SrLaAu2Sb2 (space group P-3m1) | HSE06 (remark: doubtful: it includes the strain energy of another functional's geometry) | formation energy per atom: -1.0 eV/atom
LaAgO2 (space group R-3m, No. 166) | PBEsol (remark: without LO-TO splitting) | top zone-centre optical mode: 580 cm-1
Cr3Si-type PtTi3 | BLYP | volume: 17 Å^3/atom [experimental value: volume = 15.91 Å³/atom (diffraction)]
Cu4CdLi5 (space group Cmmm, No. 65) | PBEsol | softest optical mode frequency at q = 0 (negative if unstable): 57.57 cm-1
PbSnSr2Br8 (space group C2/m, No. 12) | LDA | volume: 32 Å^3/atom
Rb3ClBr2 (space group P-3m1), on the lattice of Cs3ClBr2 | MACE-MPA-0 (machine-learned potential) (remark: without LO-TO splitting) | top zone-centre optical mode: 114 cm-1
Zn2Hg3Te5 (space group I-4m2, No. 119), -1.2% uniaxial strain along [001] | PBEsol (remark: without LO-TO splitting) | top zone-centre optical mode: 178 cm-1
CdPb3Te4 (space group Pmmm, No. 47), -2% biaxial strain in the (001) plane | HISS+SOC (remark: doubtful) | ΔE vs. the undeformed cell: 7.453 meV/atom
GaMg2AgSe4 (space group I-42m, No. 121) | r2SCAN | calculated energy band gap: 2.0 eV
NiFe2Mn (space group I4/mmm, No. 139) | PBEsol (remark: doubtful) | net magnetization: 0.5 μ_B/atom
Cu2AgRu (space group Pmm2, No. 25) | HSE06 | formation energy per atom: 0.4 eV/atom
Cs2GeF4Br2 (space group I4/mmm) | LDA | formation energy per atom: -2.5 eV/atom